OSc2 (space group R-3m) | r2SCAN+rVV10, from the optical spectrum | plasma frequency of the Drude term 3.21 eV
Sc2Ti2N3 (space group C2/m) | r2SCAN, at 300 K with vibrations | phonon-corrected volume V at 300 K from the r2SCAN meta-GGA 12.11 Å³/atom
(10-11)-oriented GaHf2N surface (space group P63/mmc) | r²SCAN | workfunction 3.9 eV
Sc2N (space group R-3m) | PBEsol | net spin moment 0.0 μ_B/atom
YCo3Ni2 (space group Cmmm), (100) surface | r²SCAN | surface formation energy 2.0 J m-2
pseudobrookite Ga2O5Ti | r²SCAN | shear modulus 72 GPa | Young's modulus E 193 GPa
Mo4Sc3 (space group I4/mmm) | r²SCAN | formation energy from the elements 0.0 eV per atom
(11-20)-oriented BiSbSe2Te surface (space group R3m) | r2SCAN+rVV10 | surface formation energy 0.5 J m-2
AuHfNi (space group I4mm) | r²SCAN | crystallographic density Dx 14.88 g/cm3 | E_hull (compound itself excluded from the hull) 16 meV per atom | crystal binding energy relative to isolated atoms 5.36 eV per atom | electronic DOS g(EF) 0.34 per eV per atom
SnAs4O12 (space group Pbcn) | r²SCAN | V/N 14 Å³/atom
K2NaAlF6 (dipotassium sodium hexafluoroaluminate) (space group Fm-3m), temperature: 300 | Boltzmann equation in PET-MAD, on a structure that the potential relaxed and DFT didn't | off-diagonal fraction κOD/κL at 300 K (phonon Boltzmann transport, MLFF) 16.73 % | Γ_4ph/Γ_total of heat-carrying modes (300 K, BTE, ML potential) 37.1 % | phonon MFP at 50% of cumulative κL at 300 K from the Boltzmann transport equation with an MLIP 10.1 nm | phonon thermal conductivity along a at 300 K from the BTE with MLIP force constants 1.75 W/m·K | κ_lat along the b axis at 300 K from the phonon Boltzmann equation with a machine-learned potential 1.75 W/m·K | lattice thermal conductivity along [001] at 300 K obtained by solving the BTE with MLIP force constants 1.75 W/m·K
FeO4Zn (space group P2/c) | r²SCAN | shear modulus 65 GPa | Young's modulus E 172 GPa
CdGa4SSb4 (space group R3m) | r2SCAN+rVV10 | crystallographic density Dx 5.44 g/cm3 | E_hull (compound itself excluded from the hull) 8 meV per atom | crystal binding energy relative to isolated atoms 3.09 eV per atom
Ge5K2Ni3O14 (space group P-1), temperature: 300 | Boltzmann equation in PET-OMat, on a structure that the potential relaxed and DFT didn't | isotropic average of the lattice thermal conductivity κl at 300 K from MLP-based BTE calculations 1.39 W/m·K | lattice thermal conductivity (LTC) along the highest-LTC direction, MLFF-based BTE, 300 K 1.71 W/m·K | lowest principal lattice thermal conductivity (LTC) at 300 K from a phonon BTE calculation with a machine learning potential (MLP) 0.98 W/m·K | ratio of κL along the most conductive direction to that along the least conductive at 300 K (Boltzmann transport, ML interatomic potential) 1.75 | κL,avg (300 K, isotopically pure, BTE, MLIP) 1.39 W/m·K | mean frequency-normalised phonon linewidth at 300 K from MLIP-based Boltzmann transport 4.67 %
CaGdHg2 (space group Fm-3m) | Meep, on r2SCAN | photomask dense-line image contrast 94.6 % | mask's best-focus shift between two pitches 14.3 nm
BaCrN2 (space group P4/nmm) | r²SCAN | formation energy from the elements -0.8 eV per atom
(010)-oriented CdClHgP surface (space group Pna21) | r2SCAN+rVV10 | IP 6.2 eV
Hg6Th (space group P4/mmm) | r²SCAN | V/N 26 Å³/atom
Na4Ca2MgSi2N6 (space group C2/m) | r²SCAN | bulk modulus B0 93 GPa
(131)-oriented ZrSi2-type hafnium disilicide surface | PBEsol | surface formation energy 1.8 J m-2
Al2Ni5Zn (space group Cmmm) | r²SCAN | calculated band gap 0.0 eV
ordered Ga0.5Al0.5Cl2 (space group P21/c) | DD-r2SCANH with spin-orbit coupling | calculated band gap 7.2 eV
NiAs-type titanium monoantimonide (space group P63/mmc) | revTPSS | V/N 22 Å³/atom [experiment: volume = 22.91 Å³/atom (diffraction)]
B6Co3Lu2 (space group Cmmm) | r²SCAN | V/N 10 Å³/atom
(10-11)-oriented GeSrZn surface (space group P-6m2) | r²SCAN | surface formation energy 0.9 J m-2
P2PbRb4Se8 (space group Ibam) | r2SCAN+rVV10 | formation energy from the elements -0.9 eV per atom
In3Sc2 (space group P4/m) | r2SCAN, from the Fermi surface | mean intraband plasma frequency 3.22 eV
SrC2O2N2 (strontium cyanate) (space group Cc) | HSE06 | calculated band gap 5.5 eV
Ba2Tl (space group I4/mmm) | Eliashberg theory (on r2SCAN's linear response, with PBEsol's spin-orbit correction) | λ⟨ω²⟩ 15.6 meV² | ω_log (r2SCAN, with any SOC correction) 4.7 meV
CsO8P2Ta (space group C2/m) | r²SCAN | V/N 17 Å³/atom
Cu2CdGeTe3S (space group Cm) | Boltzmann equation in r2SCAN+rVV10 | coherence fraction κC/(κP + κC) at 300 K from r2SCAN BTE calculations 1.77 % | κ_lat anisotropy (most conductive over least conductive direction) at T = 300 K in r2SCAN with a dispersion correction 1.26 | lowest directional κL at 300 K (r2SCAN+vdW) 3.37 W/m·K | mean fractional phonon linewidth ⟨Γ/ω⟩ at T = 300 K from vdW-corrected r²SCAN 2.1 % | average lattice thermal conductivity at 300 K from the Boltzmann transport equation with r2SCAN 3.87 W/m·K
AuO6Tb3 (space group P-1) | r2SCANh | crystallographic density Dx 9.38 g/cm3 | E_hull (compound itself excluded from the hull) -19 meV per atom